## BaAg2Bi2 (P4/nmm)
DFT (PBEsol) results
average volume per atom: 28.2 A^3/atom

## MgZnSeTe (R3m), As substituting for Se, 1 in 7
PET-OMat-S (machine-learned potential) results
energy of substitution: 1.99 eV

## CdI2-type nickel(IV) oxide, Cu_Ni, 1 out of 9
r²SCAN+D3(BJ) results
lattice parameter a: 2.785 Å
c lattice constant: 4.335 Å
mean distance between the dopant and its 6 nearest neighbours: 1.910 Å
volumetric strain based on volume per atom: -0.493 %

## NaAg3ZrSe3S (R3m)
GAM results
average ε∞: 4.907
n∞ (orientational average): 2.215

## Fe2RuIr8 (C2/m)
MACE-MPA-0 (machine-learned potential) results
remark: not the ground state
transverse elastic wave velocity in the polycrystal: 3.240 km s⁻¹
Debye temperature ΘD from the average sound velocity: 444.8 K

## MnFe5Pd3Ni3 (Cm), V_Ni (q = 0) (site 3 of 3), periodic cell with 36 atoms
DFT (PBEsol) results
average displacement of first-nearest-neighbor atoms away from the defect site: -0.007 Å
maximum displacement of a host atom from its unrelaxed position: 0.077 Å

## Zr3IrN (Cmcm), Zr_Ir (q = 0), 30-atom simulation cell, with respect to the elemental phases
r²SCAN+SOC results
remark: doubtful: it includes the strain energy of another functional's geometry
E_f: 3.24 eV

## Mo4S5Se2Te (Pm), sheet, 3 layers
vdW-DF-cx results
remark: doubtful
electron affinity χ: 3.79 eV

## theta-Al2O3 (C2/m), Mo substituting for Al (6-fold site), 1 in 12
DFT (r2SCAN) results
total spin moment per cell: 3 μB

## Cr6Rh5Pt(001) slab (Immm), t_film = 5.6 Å
DFT (PBEsol) results
remark: doubtful
calculated band gap: 0.00 eV

## Y2HfRh2(100) slab (P4/mbm), t_film = 10.4 Å
vdW-DF-cx results
electronic density of states near the Fermi level (within about 0.2 eV): 0.994 states/eV per atom

## Pd7CuAs2(100) slab (I4/mmm), t_film = 7.9 Å
HSEsol results
calculated band gap: 0.00 eV

## Sc2Cu4Al5Ga (Cmmm)
PET-OMat-S (machine-learned potential) results
transverse elastic wave velocity in the polycrystal: 3.670 km s⁻¹
Debye temperature ΘD from the average sound velocity: 481.5 K

## HfZr5RuS (P1)
DFT (PBEsol) results
ΔEf: -0.49 eV per atom

## Mn2CoAl (F-43m), Ge_Co, 1 out of 8
hybrid DFT (HSE06) results
calculated HOMO-LUMO energy gap ΔEHL: 0.000 eV

## Na6CdGe2 (C2/m), V_Cd (q = 0), 36-atom simulation cell, with respect to the elemental phases
AM05 results
remark: doubtful: it includes the strain energy of another functional's geometry
E_f: 0.99 eV

## MgZnSiO4 (Pmc21), V_Mg (q = 0), periodic cell with 28 atoms
DFT (PBEsol) results
remark: doubtful
total spin moment per cell: 0.289 μB
maximum local spin moment: 0.053 μB

## Pt2Ni(100) slab (I4/mmm), t_film = 8.1 Å
DFT (r2SCAN) results
average nearest-neighbor distance ⟨dNN⟩: 2.487 Å
separation of the film's two opposite outermost atomic planes: 6.577 Å
minimum atomic pair distance r_min: 2.334 Å

## Mg5ZnO6 (P-4m2)
DFT (PBEsol) results
ΔEf: -2.42 eV per atom

## HfZrSeSTe2 (C2/m)
SevenNet-0 (machine-learned potential) results
remark: doubtful: it includes the strain energy of another functional's geometry
energy of mixing ΔE_mix (reference states: HfZrSe2Te2 and HfZrS2Te2, both in space group P-3m1): 1.242 meV per atom

## InAl2BP4 (R3m), V_B (q = 0), periodic cell with 32 atoms
r²SCAN+D3(BJ)-ATM results
remark: doubtful: the moment doesn't fit the electron count, so bands are partly filled on this k-mesh
calculated HOMO-LUMO energy gap ΔEHL: 0.000 eV

## La2SeSTe4 (Amm2), sheet, 1 layer
optB88-vdW results
remark: doubtful: it includes the strain energy of another functional's geometry
ΔEf: -1.27 eV per atom

## FeB (iron monoboride) (P-6m2)
rVV10 results
average volume per atom: 8.3 A^3/atom
expt.: FeB (Pnma): volume 8.23 Å³/atom (300 K, diffraction)

## MgAgSn (I4/mmm), Cu_Ag, 1 out of 10
BEEF-vdW results
electronic density of states near the Fermi level (within about 0.4 eV): 0.390 states/eV per atom